formula  symmetry  case  functional  remark  atomic volume [Å³ per atom]  lab value
Ga4NP2As  Amm2  external pressure of 8 GPa  DFT-PBEsol  -  17.0  -
ordered Zr0.25Ti0.75Si  Cc  -  PET-MAD-S 1.6 (machine-learned potential)  -  15.6  -
ordered Sn0.5Ge0.5O  Cm  -  DFT (LDA)  -  15.3  -
Ba2MnTeO6  I4/mmm  -  PBE+U  -  14.3  Ba2MnTeO6 (Fm-3m): volume 13.91 Å³/atom (diffraction)
Cu2Sc3GaO8  R-3m  (11-20) in-plane biaxial strain of +3%  DFT-r2SCAN  -  11.8  -
PdCrO2  C2/m  +1.5% uniaxial strain along [010]  PET-OMat-S (machine-learned potential)  doubtful: it relaxed to a cell whose proportions differ from the given one's by over 8%  12.0  -
ordered Mg0.4Zn0.6O  I-4m2  +1.5% [001] uniaxial strain  DFT-PBEsol  -  11.9  -
hexagonal NiSb  -  (0001) in-plane biaxial strain of +2%  DFT-PBE  -  18.1  unstrained NiSb (P63/mmc): volume 17.28 Å³/atom (diffraction)
PtZnSb2  P-3m1  -  DFT (LDA)  -  20.8  -
Mo2RuCuAl8  Pmm2  (001) in-plane biaxial strain of -1%  PET-OMAD-S (machine-learned potential)  -  17.3  -
ZnSnPAs  Pmm2  +1% [010] uniaxial strain  DFT-PBE  -  24.8  -
ordered Hf0.75Zr0.25Se2  P2/m  -  PET-MAD-S 1.6+D3(BJ) (machine-learned potential)  -  25.2  -
LaCuOSe  P4/nmm  -  PET-MAD-S 1.6 (machine-learned potential)  -  18.1  volume 18.19 Å³/atom (diffraction)
thortveitite-type Mn2V2O7  -  -  SevenNet-0 (machine-learned potential)  -  13.4  volume 12.85 Å³/atom (diffraction)
CsCl-type LaZn  -  -  rSCAN  -  26.4  volume 26.37 Å³/atom (diffraction)
ZrGeSi2O8  C2/m  (001) in-plane biaxial strain of +0.8%  DFT-PBEsol  -  9.5  -